With DFT (PBE), we obtain for Al1 La1 O3 (I4/mcm, no. 140) (under uniaxial strain of +2% in the [001] direction) a mean lateral strain ε_lat of -0.554 %. Calculations on a sheet of HfTiS6 with MACE-MPA-0 (machine-learned potential) yield a formation energy from the elements of -1.08 eV per atom. Measurements on NaI (Fm-3m) find a highest zone-centre phonon of 115 cm⁻¹ (film, far-infrared transmission). Calculations on NaI (Fm-3m) (+2.4% biaxial strain in the (001) plane) with DFT (PBEsol) (remark: without LO-TO splitting) yield a highest Γ-point phonon frequency of 132 cm^-1. Experimentally, GeS0.25Se0.75 (alloy, Pnma) has a band gap of 1.27 eV (nanostructure, diffuse reflectance). With rev-vdW-DF2, we obtain for ordered GeS₀.₂₅Se₀.₇₅ (P2₁, no. 4) (+2.4% axial strain along [010] at fixed cross-section) a calculated Eg of 0.97 eV.